Simulation summary

Compound, Space group, Case, Theory, Remark, Result, expt.
Ga4TaNb3O16, I-42m, -, r²SCAN, -, mean atomic volume 12.1 Å^3/atom, -
hexagonal ThHg₂, "P6₃/mmc, hexagonal", -, GGA-PBEsol, -, ΔEf -0.39 eV atom⁻¹, -
orthorhombic Cu₃PSe₄, "Pmn2₁, orthorhombic", "neutral vacancy on the Se sublattice (site 3 of 3), 32-atom cell, chemical potentials of the pure elements", GGA-PBE, doubtful: it includes the strain energy of another functional's geometry, energy of formation 1.43 eV, -
cubic Li₈Na₄Hg₃Pb, "Pm3̄m, cubic", -, r²SCAN, -, density of states N(E) averaged over approximately EF ± 0.4 eV 0.457 states/eV per atom, -
C14 Mg2Y, P63/mmc, -, PET-OMat-S (machine-learned potential), -, mean atomic volume 25.9 Å^3/atom, volume 25.47 Å³/atom (diffraction)
rhombohedral Sn₄C₃Ge (112̄0) surface, "R3m, rhombohedral", 9.4 Å thick layer, GGA-PBE, -, computed band gap 0.00 eV, -
cubic Mg₃ZnO₄, "Pm3̄m, cubic", "In-on-Mg substitution, site fraction 1/12", vdW-DF, doubtful: it includes the strain energy of another functional's geometry, energy of substitution 5.29 eV, -
Pt7Au, Fm-3m, "Ni substituting for Pt (next to 12 Pt), 1 in 28", GGA-PBEsol, -, unit-cell parameter a 7.853 angstrom; ⟨d⟩ from the doped site to its 12 NNs 2.738 angstrom; atomic volume change ΔΩ/Ω0 -0.742 %, -
Ge2SbGaTe5, P3m1, -, rev-vdW-DF2, -, density of states N(E) averaged over approximately EF ± 0.4 eV 0.350 states/eV per atom, -
rhombohedral MgHgS₂ (112̄0) surface, "R3m, rhombohedral", 4.1 Å thick layer, revPBE, doubtful: it includes the strain energy of another functional's geometry, E_surf 0.26 J/m², -
tetragonal Zr₂Ga (101) surface, "I4/mcm, tetragonal", 10.5 Å thick layer, r²SCAN, -, work function φ 3.59 eV, -
NiSi2, Fm-3m, "(111) surface, 9.4 Å film", GGA-PBE, -, E_surf 1.00 J/m², -
orthorhombic MgZnO₂, "Pmc2₁, orthorhombic", "neutral vacancy on the Mg sublattice, 32-atom cell, chemical potentials of the pure elements", GGA-PBE, -, energy of formation 8.12 eV, -
monoclinic ZrSnS₄, "P2/m, monoclinic", "2D sheet, thickness 1 layer", LDA, doubtful: the gap is so narrow that the bands may be crossed or inverted, computed band gap 0.13 eV, -
trigonal WNbS₂Se₂, "P3m1, trigonal", "P-on-S substitution (next to 3 W), site fraction 1/8", LDA, -, density of states N(E) averaged over approximately EF ± 0.4 eV 0.486 states/eV per atom, -
orthorhombic SiGe, "Imm2, orthorhombic", "neutral vacancy on the Ge sublattice (site 2 of 5), calculated in a cell of 30 atoms", GGA-PBEsol, -, average displacement of first-nearest-neighbor atoms away from the defect site -0.633 angstrom; max. displacement of host atoms 2.227 angstrom, -
CdInGaSe4, I-4, -, LDA, -, mean atomic volume 25.4 Å^3/atom, -
In2PBr, Pmn21, -, GGA-PBEsol, -, reciprocal of the direction-averaged inverse hole effective mass 0.389 m_e; GH 14.07 GPa; Hill-averaged Young's modulus 36.18 GPa; VRH Poisson's ratio 0.286; polycrystalline longitudinal sound velocity 2.972 km/s, -
K2NiF4-type Sr₂MnO₄ (001) surface, -, 6.3 Å thick layer, GGA-PBE, not the ground state; doubtful, work function φ 3.35 eV, -
cubic Hf₃ZrN₄, "Pm3̄m, cubic", "O-on-N substitution (next to 4 Hf and 2 Zr), site fraction 1/16", GGA-PBEsol, -, density of states N(E) averaged over approximately EF ± 0.4 eV 0.295 states/eV per atom, -
rhombohedral LaYAl₂O₆, "R32, rhombohedral", -, LDA, doubtful: it includes the strain energy of another functional's geometry, "E_mix (ref. LaAlO₃ and YAlO₃, both R3̄c) 17.30 meV/atom", -
B19 MoIr (100) surface, -, 6.7 Å thick layer, GGA-PBE, -, E_surf 2.60 J/m², -
orthorhombic WMoN₂, "Pmm2, orthorhombic", -, PET-OMAD-S (machine-learned potential), -, GH 118.8 GPa; Hill-averaged Young's modulus 319.3 GPa, -
Sn2GeSi, R3m, "(11-20) surface, 8.5 Å film, hydrogen-capped", r²SCAN, -, E_vac − E_CBM 3.66 eV, -
orthorhombic Ta₂O₅ (010) surface, "Cmmm, orthorhombic", 6.6 Å thick layer, GGA-PBE, -, E_vac − E_CBM 3.71 eV, Ta2O5 (phase not stated): electron affinity 3.2 eV
monoclinic Cd₄Mg₄Se₃Te₅, "Pm, monoclinic", -, GGA-PBE, doubtful: it includes the strain energy of another functional's geometry, ΔEf -0.75 eV atom⁻¹, -
α-PbO2, Pbcn, "neutral H interstitial, 24-atom cell, Pb-rich", SevenNet-l3i5 (machine-learned potential), -, energy of formation -1.67 eV, -
orthorhombic Sn₃ZnO₄, "Pmm2, orthorhombic", -, LDA, -, ΔEf -1.43 eV atom⁻¹, -
trigonal ScInAl₂N₄, "P3m1, trigonal", "neutral Sc-on-Al antisite defect (site 2 of 2), 32-atom cell, chemical potentials of the pure elements", LDA, doubtful: it includes the strain energy of another functional's geometry, energy of formation -0.85 eV, -
rhombohedral SrCaSTe (112̄0) surface, "R3m, rhombohedral", 8.8 Å thick layer, PBE+D3(BJ), doubtful: it includes the strain energy of another functional's geometry, E_surf 0.82 J/m², -
InGaO₂, -, 2D sheet, PW91, -, density of states N(E) averaged over approximately EF ± 0.4 eV 0.119 states/eV per atom, -
hexagonal Sn₃Si₃N₈, "P6̄, hexagonal", "O-on-N substitution (next to 3 Si), site fraction 1/16", r²SCAN, -, unit-cell parameter a 8.268 angstrom; unit-cell parameter c 3.143 angstrom; ⟨d⟩ from the doped site to its 3 NNs 1.810 angstrom; atomic volume change ΔΩ/Ω0 1.178 %, -